HSE06@PBE predicts that GaLiSSe (100) (space group Pmn21) (3.9 Å thin film) has a calculated lowest direct bandgap of 3.558 eV.

revPBE gives HgCdSSe (11-20) (space group P3m1) (8.4 Å thin film) a calculated lowest direct bandgap of 1.427 eV.

PBE+D3(BJ) gives the (11-20) facet of NaBiS2 (sodium bismuth disulfide) (space group R-3m) (8.0 Å thin film) a calculated lowest direct bandgap of 2.005 eV. Measurements on NaBiS2 (alloy, Fm-3m) find a band gap of 1.4 eV (nanostructure, optical absorption).

PBE0@PBE gives a sheet of 2H-WTe2 (space group P63/mmc) (2 layers) a calculated lowest direct bandgap of 2.229 eV.

PBE0@PBE gives a (10-10) film of GaP (about 10 Å thick) a calculated lowest direct bandgap of 2.907 eV.

r2SCAN gives the (100) surface of KMgBi (space group P4/nmm) (4.9 Å film) a calculated lowest direct bandgap of 1.081 eV. Measurements on bulk KMgBi (P4/nmm) find a band gap of 0.02 eV (single crystal, 5.2 K, scanning tunnelling spectroscopy).

HSEsol gives Bi3SbSeTe5 (space group Cm) a calculated lowest direct bandgap of 0.577 eV.

HSE06@PBE gives GaInP2 (space group P3m1) a calculated lowest direct bandgap of 1.209 eV. In the lab, Ga0.5In0.5P (alloy, F-43m) shows a band gap of 1.9 eV (298 K, direct, random alloy (disordered Ga/In)).

PBE0@PBE predicts that Cs3BrI2 (100) (space group Cmmm) (9.4 Å thin film) has a calculated lowest direct bandgap of 4.939 eV.

HSE06@PBE gives CdSnO3 (space group C2/m) a calculated lowest direct bandgap of 2.072 eV. Measurements on CdSnO3 (Pnma) find an optical gap of 3.0 eV (at an unstated temperature).

HSE06@PBE predicts that ZnCdO2 (010) (space group Pmc21) (18.2 Å thin film) has a calculated lowest direct bandgap of 1.454 eV.

PBEsol predicts that Li4C2PN3 (110) (space group Amm2) (6.0 Å thin film) has a calculated lowest direct bandgap of 3.037 eV.

PBE+D3(BJ) gives a nanosheet of MoWSe4 (space group Pmmn) (N = 2 layers) a calculated lowest direct bandgap of 1.311 eV. As measured, bulk MoWSe4 (alloy, P63/mmc) has a smallest direct gap of 1.56 eV (optical absorption at room temperature).

HSE06 gives rutile germanium(IV) oxide (110) (space group P42/mnm) (15.6 Å thin film) a calculated lowest direct bandgap of 3.397 eV. In the lab, bulk GeO2 (rutile, P42/mnm) shows a band gap of 4.68 eV (10 K, optical absorption).

HSE06@PBE predicts that the (010) surface of Li2HfO3 (space group C2/c) (13.4 Å film) has a calculated lowest direct bandgap of 4.788 eV.

HSE06 predicts that AlScN2 (110) (space group P4/mmm) (8.6 Å thin film) has a calculated lowest direct bandgap of 2.515 eV.